SrLa2Te4 [I-42d, no. 122] by r²SCAN => energy of formation -1.92 eV per atom
beta-W, (100) slab by r²SCAN => surface energy 3.61 J/m² [experiment: W (bcc, Im-3m): mean surface energy = 2.8 J/m²]
LaNb7O19 [P321, no. 150] by r2SCAN+rVV10 => density 5.37 g/cm³, energy above competing phases 2 meV/atom, cohesive energy 6.97 eV/atom
Co4Ga3Ge [Im-3m, no. 229], u: 3.0, double counting: fixed, bands: r2scan, kelvin: 600, wavelength: 5000 by r2SCAN+DMFT at 600 K with U = 3 eV and a fixed double counting => paramagnet's gap in DMFT's optics 0.0 eV, reflectance at 5000 nm by DMFT 92 %, absorption coefficient at 5000 nm by DMFT 38.5 per μm, weight of the conductivity under 0.5 eV by DMFT, as a share of the bands' 91 %, solar absorptance of a metal's flat surface by DMFT 46 %, daylight transmittance of a metal's 10 nm film by DMFT 32 %
Tl6IO12 [R-3, no. 148] by r²SCAN => bulk modulus 126 GPa
NbCoSn [F-43m, no. 216] by r²SCAN => lattice thermal conductivity along a at 300 K by the Boltzmann equation in r2SCAN 22.62 W/(m K), lattice thermal conductivity along b at 300 K by the Boltzmann equation in r2SCAN 22.62 W/(m K), lattice thermal conductivity along c at 300 K by the Boltzmann equation in r2SCAN 22.62 W/(m K), free path beyond which half of the heat is carried at 300 K by the Boltzmann equation in r2SCAN 56.6 nm, mean lattice thermal conductivity with one isotope of each element at 300 K by the Boltzmann equation in r2SCAN 23.33 W/(m K), share of the heat-carrying phonons' scattering that is by four-phonon collisions at 300 K by the Boltzmann equation in r2SCAN 3.1 % [experiment: thermal conductivity = 10.8 W/(m K) (polycrystal, 95% dense, 295 K, less the electrons' part, laser flash)]
orthorhombic perovskite TmRhO3, (010) slab by r2SCAN+rVV10 (remark: may be polar) => surface energy 2.48 J/m²
tetragonal Ba2YCu3O6 [P4/mmm, no. 123] by r2SCAN+U => largest atomic moment 0.59 μB, magnetisation 0.00 T, lead of parallel spins over the best other order -173 meV per magnetic atom [experiment: ordered moment = 0.66 μB (for Cu)]
Zn5TeSe4 [P3m1] by r2SCAN+rVV10 => volume 23.6 Å³ per atom
LaRhI [P-3m1], temperature: 30 by r2SCAN+rVV10 (remark: without scattering by electrons) => lattice thermal conductivity in its best direction at 30 K by the Boltzmann equation in r2SCAN 62.45 W/(m K), mean lattice thermal conductivity with one isotope of each element at 30 K by the Boltzmann equation in r2SCAN 44.57 W/(m K), lattice thermal conductivity along a at 30 K by the Boltzmann equation in r2SCAN 62.45 W/(m K), lattice thermal conductivity along b at 30 K by the Boltzmann equation in r2SCAN 62.45 W/(m K), lattice thermal conductivity along c at 30 K by the Boltzmann equation in r2SCAN 8.81 W/(m K)
Ca2SiS4 [Pnma, no. 62] by r²SCAN => lattice thermal conductivity in its best direction at 300 K by the Boltzmann equation in r2SCAN 5.12 W/(m K)
Mg2In3CrS8 [R-3m, no. 166] by r²SCAN => bulk modulus 75 GPa